First-principles data

Crystal  Space group  Case  Functional  Remark  Result  experiment
Fe3Co  Cmmm  -  DFT-LDA  -  density of states within about 0.2 eV of the Fermi level 1.353 states/eV per atom; mean Fermi velocity 2.728 10⁵ m/s; spin polarisation near the Fermi level -7.00 %; largest spin moment on one atom 2.122 μB  -
ZrW4Ti3Si8  Pm  -  r2SCAN meta-GGA  -  density of states within about 0.4 eV of the Fermi level 0.551 states/eV per atom; spin polarisation near the Fermi level 0.86 %; largest spin moment on one atom 0.263 μB  -
trigonal LiTi$_3$S$_6$  P-3m1  -  GFN1-xTB (tight binding)  doubtful: it relaxed to a cell whose proportions differ from the given one's by over 8%  lowest optical phonon at the zone centre (negative if imaginary) 17.91 cm⁻¹  -
monoclinic ordered Hf$_{0.5}$Zr$_{0.5}$Se$_2$  P2$_1$/m  -  GGA-PBEsol  -  volume 27 Å³ per atom  -
orthorhombic manganese disulfide  Pnma  -  GGA-PBEsol  -  longest distance from S to its first shell of neighbours 2.309 Å  -
LiCH3O3  Pna21  -  PBE+D3  doubtful: it includes the strain energy of another functional's geometry  energy of formation -1.3 eV per atom  -
rhombohedral bismuth ferrite  -  (0001)-plane biaxial strain: +0.5%  GGA-PBE  -  volume 13 Å³ per atom  unstrained BiFeO3 (R3c): volume 12.36 Å³/atom (296 K, diffraction)
GeSb$_2$SeTe$_3$  -  sheet, uniaxial strain ε$_{xx}$ = -1%, x ∥ shortest lattice vector  GGA-PBE  doubtful  hole mass (harmonic mean over directions) 0.942 m_e  -
hcp Co  P63/mmc  -  r2SCAN meta-GGA  -  volume 11 Å³ per atom  volume 11.07 Å³/atom (diffraction)
monoclinic ordered Si$_{0.5}$Ge$_{0.5}$O$_2$  P2$_1$/c  (001)-plane biaxial strain: +0.75%  rigid-ion Morse (force field)  -  volume 9 Å³ per atom  -
Hf2Si3C5  R3m  +2% biaxial strain in the (0001) plane  GGA-PBE  -  lattice constant a 3.345 Å; lattice constant c 40.48 Å; density 6.368 g/cm³; mean distance to the nearest neighbour 1.958 Å; shortest distance from C to its first shell of neighbours 1.854 Å; longest distance from C to its first shell of neighbours 2.112 Å  -
trigonal GaAl$_2$PAs$_2$  P3m1  at 1 GPa  WC  -  theoretical band gap 1.1 eV  -
cuprite (copper(I) oxide)  -  -  r2SCAN meta-GGA  without LO-TO splitting  top optical phonon 654 cm⁻¹  highest zone-centre phonon 605 cm⁻¹ (cuprite, single crystal, infrared reflectance with Kramers-Kronig transformation)
monoclinic GaAl$_5$N$_6$  Pm  -  PET-OMAD-S (machine-learned potential)  -  volume 11 Å³ per atom  -
hexagonal Zr$_4$ZnGeC$_2$  P-6m2  -2.4% [11-20] uniaxial strain  GGA-PBE  -  lattice constant c 14.18 Å; density 6.531 g/cm³; mean distance to the nearest neighbour 2.451 Å; shortest distance from C to its first shell of neighbours 2.279 Å; longest distance from C to its first shell of neighbours 2.320 Å; mean transverse strain 0.665 %  -
cubic manganese diselenide  Pa-3  +3% biaxial strain in (001), no Poisson relaxation  GGA-PBEsol  not the ground state  net moment 0.4 μB per atom  MnSe2 (P-3m1): saturation moment per atom 1.3 μB (monolayer, film, approximate, MBE-grown on GaSe-seeded GaAs)
rhombohedral ordered Ga$_{0.5}$Al$_{1.5}$O$_3$  R-3  -  GGA-PBEsol  -  theoretical band gap 4.7 eV  Ga0.5Al1.5O3 (alloy, R-3c): band gap 7.88 eV (film, XPS energy-loss onset)
trigonal WMo$_2$  P-3m1  (0001)-plane biaxial strain: +0.5%  EAM (force field)  -  lowest optical phonon at the zone centre (negative if imaginary) 156.8 cm⁻¹  -
tetragonal YSc$_2$In$_3$N$_6$  I4mm  -  r2SCAN meta-GGA  -  volume 13 Å³ per atom  -
monoclinic ordered CdSe$_{0.25}$S$_{0.25}$Te$_{0.5}$  Pm  -  LAK  doubtful: it includes the strain energy of another functional's geometry  energy of formation -0.7 eV per atom  -
tetragonal MnPdPt$_2$  P4mm  -  GGA-PBE  -  net moment 1.0 μB per atom  -
SnGeSe2  -  sheet, +4.5% biaxial strain in its plane  DFT-LDA  -  theoretical smallest direct gap 1.123 eV  -
orthorhombic ordered Mg$_{0.5}$Hg$_{0.5}$Se$_{0.5}$Te$_{0.5}$  Pmm2  lattice parameters set to CdHgSeTe values  HSE06 hybrid DFT  -  theoretical smallest direct gap 0.990 eV  -
TaNbCo6  P-6m2  -2.4% uniaxial strain along [0001]  PW91  -  theoretical band gap 0.0 eV  -